GGA-PBE gives NiPdPt<sub>2</sub>Si<sub>4</sub> (space group Pm) a density of states within about 0.2 eV of the Fermi energy of 0.302 states/eV per atom. GGA-PBEsol gives FeB (space group Pnma) (spins ferromagnetic) a density of states within about 0.2 eV of the Fermi energy of 0.793 states/eV per atom, a spin polarisation in the vicinity of the Fermi level of -77.56 % and a max. atomic spin moment m<sub>s</sub> of 1.161 μ_B. Experiment gives FeB (Pnma) an ordered moment of 1.1 μB (for Fe, 4 K, magnetisation). r²SCAN gives Ge<sub>3</sub>C (space group P-4m2) a density of states within about 0.2 eV of the Fermi energy of 0.068 states/eV per atom. GGA-PBE predicts that a nanosheet of ZrWS<sub>4</sub> has a density of states within about 0.2 eV of the Fermi energy of 0.589 states/eV per atom. AM05 gives Ru<sub>2</sub>Ba<sub>2</sub>N<sub>3</sub>F<sub>3</sub> (space group Fmm2) a density of states within about 0.2 eV of the Fermi energy of 0.186 states/eV per atom. rev-vdW-DF2 gives GaAgO<sub>2</sub> (space group P4/mmm) a density of states within about 0.2 eV of the Fermi energy of 0.480 states/eV per atom and a mean magnitude of the group velocity on the Fermi surface of 1.582 10⁵ m/s. PBEsol+SOC predicts that Si<sub>2</sub>CGe (space group Pmm2) (+6.75% shear strain between [100] and [001]) has a density of states within about 0.2 eV of the Fermi energy of 0.159 states/eV per atom and a mean magnitude of the group velocity on the Fermi surface of 4.958 10⁵ m/s. AM05 gives bcc Na a density of states within about 0.2 eV of the Fermi energy of 0.465 states/eV per atom and a mean magnitude of the group velocity on the Fermi surface of 10.63 10⁵ m/s. r²SCAN+rVV10 gives B2 NiAl (space group Pm-3m) (-2% uniaxial strain along [110]) a density of states within about 0.2 eV of the Fermi energy of 0.411 states/eV per atom and a mean magnitude of the group velocity on the Fermi surface of 7.081 10⁵ m/s. LDA predicts that Ni<sub>3</sub>Sb (space group P6<sub>3</sub>/mmc) (+1.5% biaxial strain in the (0001) plane) has a density of states within about 0.2 eV of the Fermi energy of 0.864 states/eV per atom, an energy difference ΔE with respect to the unstrained lattice of 5.366 meV atom⁻¹ and an average of the two in-plane principal stresses (tension taken as positive) of 3.985 GPa. GGA-PBE predicts that Ti2NbMoN4 (space group P3m1) (+0.5% uniaxial strain along [1-100]) has a density of states within about 0.2 eV of the Fermi energy of 0.651 states/eV per atom, an energy difference ΔE with respect to the unstrained lattice of 0.261 meV atom⁻¹ and a uniaxial stress (+ tensile, − compressive) of 1.812 GPa. LDA gives HgPdPb<sub>2</sub>O<sub>4</sub> (space group P4/mmm) (on the lattice of Ba2PdHgO4) (remark: doubtful) a density of states within about 0.2 eV of the Fermi energy of 0.208 states/eV per atom. LAK predicts that Ir<sub>3</sub>Mo<sub>3</sub>Ge<sub>2</sub>Si (space group P-6) (on the lattice of Mo3Co3Ge2Si) has a density of states within about 0.2 eV of the Fermi energy of 0.716 states/eV per atom. WC gives Pt<sub>5</sub>Ge<sub>2</sub>Si<sub>3</sub> (space group C2/m) a density of states within about 0.2 eV of the Fermi energy of 0.356 states/eV per atom. PBE+D3(BJ) predicts that ReWSe<sub>4</sub> (space group P-6m2) (at 2 GPa) has a density of states within about 0.2 eV of the Fermi energy of 0.521 states/eV per atom. r²SCAN+rVV10 predicts that PdNiGe<sub>2</sub> (space group Pmn2<sub>1</sub>) has a density of states within about 0.2 eV of the Fermi energy of 0.266 states/eV per atom. LDA predicts that a sheet of PbHfNP has a density of states within about 0.2 eV of the Fermi energy of 0.340 states/eV per atom. BLYP gives ZrTi3Si2Ge2 (space group Pmm2) a density of states within about 0.2 eV of the Fermi energy of 0.487 states/eV per atom. LDA gives FePSe<sub>3</sub> (space group R-3) (at 6 GPa) (remark: doubtful) a density of states within about 0.2 eV of the Fermi energy of 0.488 states/eV per atom. GGA-PBEsol predicts that Fe3NiB4 (space group Imm2) (-3% uniaxial strain along [001]) has a density of states within about 0.2 eV of the Fermi energy of 0.566 states/eV per atom, a spin polarisation in the vicinity of the Fermi level of -55.75 %, a max. atomic spin moment m<sub>s</sub> of 1.315 μ_B, an energy difference ΔE with respect to the unstrained lattice of 10.44 meV atom⁻¹ and a uniaxial stress (+ tensile, − compressive) of -14.51 GPa. r²SCAN predicts that TaW (space group Cmmm) has a density of states within about 0.2 eV of the Fermi energy of 0.724 states/eV per atom and a mean magnitude of the group velocity on the Fermi surface of 6.564 10⁵ m/s. GGA-PBEsol predicts that Sn<sub>3</sub>Au (space group P4/mmm) (remark: doubtful) has a density of states within about 0.2 eV of the Fermi energy of 0.573 states/eV per atom and a mean magnitude of the group velocity on the Fermi surface of 8.034 10⁵ m/s. GGA-PBE predicts that Ti2W2CN (space group I-4m2) has a density of states within about 0.2 eV of the Fermi energy of 0.756 states/eV per atom. GGA-PBEsol gives CuIn<sub>3</sub>S<sub>3</sub>Te<sub>2</sub> (space group P-62m) a density of states within about 0.2 eV of the Fermi energy of 0.308 states/eV per atom.